orthorhombic zinc monoantimonide in Pbca by DFT (PBEsol) => lowest zone-center optical phonon frequency (negative if imaginary) 33.71 cm-1
SnHfS<sub>2</sub>Se<sub>2</sub> in P3m1, external pressure of 4 GPa by MACE-MPA-0+D3(BJ) (machine-learned potential) => lowest zone-center optical phonon frequency (negative if imaginary) 33.39 cm-1
SnZnS2 in Pm by rVV10 => lowest zone-center optical phonon frequency (negative if imaginary) 47.09 cm-1
CuSnPF in P4/mmm by PET-MAD-S 1.6 (machine-learned potential) => lowest zone-center optical phonon frequency (negative if imaginary) 43.76 cm-1
ordered Sn<sub>0.5</sub>Ge<sub>0.5</sub>Te in R-3m, biaxially strained by +1.2% in the (0001) plane by MACE-MPA-0 (machine-learned potential) => lowest zone-center optical phonon frequency (negative if imaginary) -48.90 cm-1
ZnHg<sub>2</sub>S<sub>2</sub>Se in P3m1, -2% uniaxial deformation along [1-100] by Stillinger-Weber (force field) => lowest zone-center optical phonon frequency (negative if imaginary) 45.11 cm-1
SnGeO4 in P21/c by DFT (PBE) => lowest zone-center optical phonon frequency (negative if imaginary) 128.2 cm-1
TiPbBaO<sub>4</sub> in I4mm by DFT (PBEsol) => lowest zone-center optical phonon frequency (negative if imaginary) -104.5 cm-1, average high-frequency dielectric constant 6.608, direction-averaged n(0) 2.571, birefringence (n<sub>e</sub> − n<sub>o</sub>) -0.135
AlPtCo<sub>2</sub> in Pmmm by PET-OMat-S (machine-learned potential) => lowest zone-center optical phonon frequency (negative if imaginary) 119.6 cm-1
GaBNAs in P3m1, constrained to the GaBNP lattice by MACE-MPA-0 (machine-learned potential) => lowest zone-center optical phonon frequency (negative if imaginary) 106.0 cm-1
RuCu3 in Cmmm by PET-OMat-S (machine-learned potential) => lowest zone-center optical phonon frequency (negative if imaginary) 80.71 cm-1
ZrTiSn<sub>2</sub>O<sub>6</sub> in P4/mmm by SevenNet-l3i5 (machine-learned potential) => lowest zone-center optical phonon frequency (negative if imaginary) -300.0 cm-1
tetragonal PbTiO3 in P4mm, -1.5% biaxial strain in the (110) plane, other dimensions held by DFT (PBEsol) => lowest zone-center optical phonon frequency (negative if imaginary) 86.70 cm-1, average high-frequency dielectric constant 7.418, direction-averaged n(0) 2.724 [experimental value: unstrained PbTiO3 (P4mm): electronic permittivity 7 (300 K); unstrained PbTiO3 (tetragonal, P4mm): refractive index 2.75 (at 589 nm)]
NiAs-type aluminum phosphide in P6<sub>3</sub>/mmc by DFT (PBEsol) => lowest zone-center optical phonon frequency (negative if imaginary) 188.3 cm-1
Mg2Pb in Fm-3m, +2% uniaxial strain along [110], other dimensions held by DFT (PBE) => lowest zone-center optical phonon frequency (negative if imaginary) 160.0 cm-1
VZrN<sub>2</sub> in P-3m1 by SevenNet-l3i5 (machine-learned potential) => lowest zone-center optical phonon frequency (negative if imaginary) 132.9 cm-1
NaBiTi2O6 in R3 by DFT (r2SCAN) => lowest zone-center optical phonon frequency (negative if imaginary) 93.00 cm-1, average high-frequency dielectric constant 5.918, direction-averaged n(0) 2.433, birefringence (n<sub>e</sub> − n<sub>o</sub>) -0.217 [experimental value: NaBiTi2O6 (alloy, R3c): refractive index 2.321 (film, transmission fringes)]
ordered Zr<sub>0.25</sub>Ti<sub>0.75</sub>Si in Pm by PET-MAD-S 1.6 (machine-learned potential) => lowest zone-center optical phonon frequency (negative if imaginary) 156.5 cm-1
hexagonal zinc sulfide, +2.4% uniaxial deformation along [11-20], cell otherwise fixed by DFT (PBEsol) => lowest zone-center optical phonon frequency (negative if imaginary) 68.31 cm-1
LaYLu2O6 in P4/mmm by MACE-MPA-0 (machine-learned potential) => lowest zone-center optical phonon frequency (negative if imaginary) -224.7 cm-1
ordered MgS<sub>0.5</sub>Se<sub>0.5</sub> in P-4m2 by DFT (LDA) => lowest zone-center optical phonon frequency (negative if imaginary) 96.67 cm-1
Sn<sub>2</sub>GeC in P-4m2 by PET-MAD-S 1.6 (machine-learned potential) => lowest zone-center optical phonon frequency (negative if imaginary) 85.08 cm-1
AlTa<sub>8</sub>HfC<sub>6</sub> in P-6m2 by MACE-MPA-0 (machine-learned potential) => lowest zone-center optical phonon frequency (negative if imaginary) 27.83 cm-1
Sc2Se2Te, sheet, +1.2% biaxial strain in its plane by PBE+SOC => lowest zone-center optical phonon frequency (negative if imaginary) 54.86 cm-1
ZnFeTe<sub>2</sub> in R3m by MACE-MPA-0 (machine-learned potential) (remark: not the ground state) => lowest zone-center optical phonon frequency (negative if imaginary) 48.82 cm-1
Hg<sub>2</sub>MgPAs in P3m1 by PET-MAD-S 1.6 (machine-learned potential) => lowest zone-center optical phonon frequency (negative if imaginary) 36.09 cm-1
α-BiLi, +2.4% uniaxial deformation along [100], cell otherwise fixed by MACE-MPA-0 (machine-learned potential) => lowest zone-center optical phonon frequency (negative if imaginary) 151.3 cm-1
Hg<sub>2</sub>SrAs<sub>2</sub> in I4/mmm by PET-OMat-S (machine-learned potential) => lowest zone-center optical phonon frequency (negative if imaginary) 25.71 cm-1
InSbS<sub>3</sub> in R3m by DFT (LDA) => lowest zone-center optical phonon frequency (negative if imaginary) 58.90 cm-1
Mn2AlGa2 in Cmmm by MACE-MPA-0 (machine-learned potential) => lowest zone-center optical phonon frequency (negative if imaginary) 55.20 cm-1
Ag<sub>2</sub>K<sub>2</sub>SeTe in P4mm, +0.8% uniaxial deformation along [001] by DFT (PBEsol) => lowest zone-center optical phonon frequency (negative if imaginary) 20.07 cm-1
Zr<sub>4</sub>Zn<sub>3</sub>SnO<sub>12</sub> in Im-3 by MACE-MPA-0 (machine-learned potential) => lowest zone-center optical phonon frequency (negative if imaginary) -122.2 cm-1